{"formula": "hafnium zirconium sulfide Hf2Zr3S10", "sg": "C2/m, #12", "xc": "SevenNet-l3i5 (machine-learned potential)", "bulk elastic modulus [GPa]": 104}
{"formula": "Ca2HfSnO6", "sg": "Fm-3m", "xc": "PBEsol", "remark": "doubtful", "mh* (harmonic average over directions) [m_e]": 1.174}
{"formula": "CsCl-type MnHg", "case": "-0.5% [001] uniaxial strain", "xc": "PET-OMat-S (machine-learned potential)", "average volume per atom [Å3/atom]": 18.5, "expt.": "unstrained MnHg (Pm-3m): volume = 18.38 Å³/atom (diffraction)"}
{"formula": "magnesium zinc oxide MgZnO2", "sg": "R3m, #160", "case": "(0001) in-plane biaxial strain of +1.2%", "xc": "PBEsol", "energy relative to the unstrained structure [meV atom⁻¹]": 2.671, "mean in-plane stress σ∥ (positive = tensile) [GPa]": 2.972}
{"formula": "Hf-Ni compound Hf2Ni", "sg": "I4/mcm, #140", "xc": "PBEsol", "average volume per atom [Å3/atom]": 17.2, "expt.": "volume = 17.95 Å³/atom (diffraction)"}
{"formula": "cadmium tin oxide CdSnO2", "sg": "P4mm, #99", "xc": "LDA", "theoretical smallest direct gap [eV]": 1.076}
{"formula": "hafnium tin telluride HfSnTe4", "sg": "P2/m, #10", "xc": "optB88-vdW", "average volume per atom [Å3/atom]": 33.7}
{"formula": "titanium sulfide TiS2", "sg": "P-3m1, #164", "case": "(0001) in-plane biaxial strain of +3%", "xc": "PBE+D3(BJ)", "remark": "doubtful", "density of states within about 0.2 eV of the Fermi energy [states/eV per atom]": 0.144}
{"formula": "Sr2H2ClBr", "sg": "P4mm", "case": "at 12 GPa", "xc": "PBE+D2", "theoretical smallest direct gap [eV]": 3.029}
{"formula": "CuTaS3", "sg": "Pnma", "case": "+2.4% biaxial strain in the (001) plane, other dimensions held", "xc": "PET-OMat-S+D3(BJ) (machine-learned potential)", "energy relative to the unstrained structure [meV atom⁻¹]": 9.374, "mean in-plane stress σ∥ (positive = tensile) [GPa]": 3.114}
{"formula": "W2TiHfN4O4", "sg": "Cm, #8", "xc": "PBEsol", "theoretical smallest direct gap [eV]": 1.274}
{"formula": "strontium lead niobium oxide SrPbNb2O6", "sg": "P4/mmm, #123", "xc": "SevenNet-l3i5 (machine-learned potential)", "bulk elastic modulus [GPa]": 162}
{"formula": "Ru2Mo2CP3", "sg": "P3m1, #156", "case": "(0001) in-plane biaxial strain of +1.5%", "xc": "PBE", "density of states within about 0.2 eV of the Fermi energy [states/eV per atom]": 0.637, "energy relative to the unstrained structure [meV atom⁻¹]": 6.003, "mean in-plane stress σ∥ (positive = tensile) [GPa]": 4.916}
{"formula": "barium tin hafnium oxide BaSnHf2O6", "sg": "P4/mmm, #123", "case": "under 5 GPa pressure", "xc": "PBE", "electron band mass [m_e]": 0.85}
{"formula": "hafnium molybdenum oxide HfMoO4", "sg": "P4/mmm, #123", "xc": "vdW-DF-cx", "remark": "not the ground state; doubtful: it includes the strain energy of another functional's geometry", "formation energy from the elements [eV atom⁻¹]": -2.74}
{"formula": "magnesium arsenide Mg3As2", "sg": "Pn-3m, #224", "case": "lattice fixed to that of Mg3P2", "xc": "HSE06@PBE", "theoretical smallest direct gap [eV]": 1.635, "expt.": "unstrained Mg3As2 (cubic, Ia-3): band gap = 2.6 eV"}
{"formula": "SnMg4SiO8", "sg": "P2/m, #10", "case": "under 12 GPa pressure", "xc": "PBE+D3", "theoretical band gap [eV]": 3.92}
{"formula": "GeSi7", "sg": "R3m, #160", "xc": "LDA", "theoretical smallest direct gap [eV]": 1.276}
{"formula": "Ca-Ga compound CaGa2", "sg": "Imma, #74", "xc": "PBEsol", "cell length a [Å]": 4.485, "b lattice parameter [Å]": 7.269}
{"formula": "brucite MgH2O2", "sg": "P-3m1, #164", "case": "[0001], [1-100] shear strain component = +4.5%", "xc": "MACE-MPA-0+D3(BJ) (machine-learned potential)", "softest optical mode frequency at q = 0 (negative if unstable) [cm-1]": 277.5}
{"formula": "Zn2Cl3Br", "sg": "P-6m2, #187", "xc": "PBEsol+D3(BJ)", "remark": "without LO-TO splitting", "ω_max(Γ) [cm-1]": 297}
{"formula": "Pb2GeSiO8", "sg": "Cmm2", "xc": "PBEsol", "softest optical mode frequency at q = 0 (negative if unstable) [cm-1]": 74.07}
{"formula": "lanthanum gallium oxide LaGaO3", "sg": "Imma, #74", "case": "+1.5% [001] uniaxial strain", "xc": "PBE", "cell length a [Å]": 5.530, "b lattice parameter [Å]": 7.811, "c lattice constant [Å]": 5.682, "calculated density [g/cm3]": 6.946, "mean nearest-neighbor separation [Å]": 2.091, "shortest center-to-vertex distance in the La coordination polyhedron [Å]": 2.405, "expt.": "unstrained LaGaO3 (perovskite, Pnma): density = 7.208 g/cm³ (from unit-cell volume)"}
{"formula": "wurtzite ZnS", "xc": "PBE", "theoretical smallest direct gap [eV]": 2.078, "expt.": "band gap = 3.91 eV (2H, 2 K, gap at Gamma)"}